{"compound": "CrSi2-type WAl2", "system": "at 6 GPa", "method": "SG4", "cell volume per atom [Å³/atom]": 14.6}
{"compound": "RuIn3", "space_group": "P42/mnm", "system": "+3% biaxial strain in the (110) plane", "method": "DFT-HSE06", "cell volume per atom [Å³/atom]": 23.2}
{"compound": "SiC", "space_group": "P-4m2", "experiment": "SiC (R3m): volume = 10.36 Å³/atom (diffraction)", "method": "DFT-PBEsol", "cell volume per atom [Å³/atom]": 10.5}
{"compound": "Sc3Sb2Te", "space_group": "P63/mmc", "system": "+1% uniaxial strain along [1-100]", "method": "MACE-MPA-0 (machine-learned potential)", "cell volume per atom [Å³/atom]": 25.8}
{"compound": "La2IrO5", "space_group": "I4/m", "system": "-0.8% biaxial strain in the (100) plane", "method": "MACE-MPA-0 (machine-learned potential)", "cell volume per atom [Å³/atom]": 15.1}
{"compound": "Ag3AuIn5Sn3", "space_group": "Cm", "method": "SevenNet-0 (machine-learned potential)", "cell volume per atom [Å³/atom]": 25.7}
{"compound": "BaAuZn2Pb", "space_group": "I4mm", "method": "DFT-HSE06", "cell volume per atom [Å³/atom]": 25.4}
{"compound": "moganite (SiO2)", "space_group": "C2/c", "system": "-3% uniaxial strain along [100]", "experiment": "unstrained SiO2 (C2/c): volume = 12.67 Å³/atom (298 K, diffraction)", "method": "non-SCC DFTB (tight binding)", "cell volume per atom [Å³/atom]": 12.2}